Simulation summary

compound, space group, case, functional, remark, result, measured
BiSbS3, -, "sheet, isotropic in-plane strain of +1.5%", PET-MAD-S 1.6 (machine-learned potential), -, "energy relative to the unstrained cell 3.084 meV/atom; mean in-plane stress, positive in tension 1.175 N/m", -
ordered Hf0.25Ti0.75Si, #47, -, PET-OMAD-S (machine-learned potential), -, volume 14.9 Å³ per atom, -
ordered Sn0.25Si0.75, #156, at p = 3 GPa, PBE, -, lowest optical phonon at the zone centre (negative if imaginary) 60.99 cm⁻¹, -
Ga2InP2As, #44, -, PET-OMat-S (machine-learned potential), -, formation energy -0.32 eV per atom, -
LaSc2S4I, P4/mmm, -, PBEsol, -, electron effective mass 0.76 electron masses, -
Ta2TiCN2, #8, -, SevenNet-l3i5 (machine-learned potential), -, volume 11.5 Å³ per atom, -
R8 Ge, R-3, -, PET-MAD-S 1.6 (machine-learned potential), -, shear modulus (Hill average) 42.45 GPa; Young's modulus (Hill average) 102.7 GPa; energy relative to the lonsdaleite structure 171.4 meV/atom; Poisson's ratio (Hill average) 0.210; Vickers hardness (empirical estimate) 6.409 GPa; longitudinal speed of sound in a polycrystal 4.479 km/s, "Ge (Fd-3m): shear modulus = 54.5 GPa (isotropic aggregate from single-crystal elastic data), Young's modulus = 132 GPa, Poisson's ratio = 0.28, microindentation hardness = 7.644 GPa, longitudinal speed of sound = 5.41 km/s"
Sr2MgB2O6, #12, under biaxial strain of +1.5% in the (010) plane, HSE06, -, theoretical band gap 6.14 eV, "unstrained Sr2MgB2O6 (C2/m): optical gap = 7.21 eV (single crystal, UV cut-off edge in transmission)"
Y4AsO4Cl, #10, +0.5% [010] uniaxial strain, PBE0@PBE, -, theoretical smallest direct gap 2.738 eV, -
Cd3Ga2SnO8, #8, under biaxial strain of -1.2% in the (001) plane, r2SCAN+rVV10, -, electron effective mass 0.21 electron masses, -
wurtzite GaN, P63mc, -, PBEsol, without LO-TO splitting, highest zone-center phonon 677 cm⁻¹, "highest zone-centre phonon = 692 cm⁻¹ (300 K, inelastic x-ray scattering)"
Zr2Ag, #139, -, optB88-vdW, -, density of states within about 0.2 eV of the Fermi level 0.644 states/eV per atom; mean Fermi velocity 4.053 10⁵ m/s, -
cubic perovskite SnHfO3, -, -, PBEsol, -, hole mass (harmonic mean over directions) 0.378 m_e; shear modulus (Hill average) 85.81 GPa; Young's modulus (Hill average) 222.0 GPa; elastic constant C11 354.9 GPa; elastic constant C12 91.53 GPa, -
Fe2PtNi5, #47, under biaxial strain of -3.6% in the (100) plane, EAM (force field), -, volume 11.0 Å³ per atom, -
ordered Cs0.25K0.75, #225, -, PW91, -, density of states within about 0.2 eV of the Fermi level 0.925 states/eV per atom, -
Mn2AsBr, #156, at p = 2 GPa, rVV10, -, lattice constant a 3.890 Å; lattice constant c 6.640 Å; density 5.052 g/cm³; mean distance to the nearest neighbour 2.476 Å; shortest distance from Mn to its first shell of neighbours 2.420 Å; longest distance from Mn to its first shell of neighbours 2.754 Å, -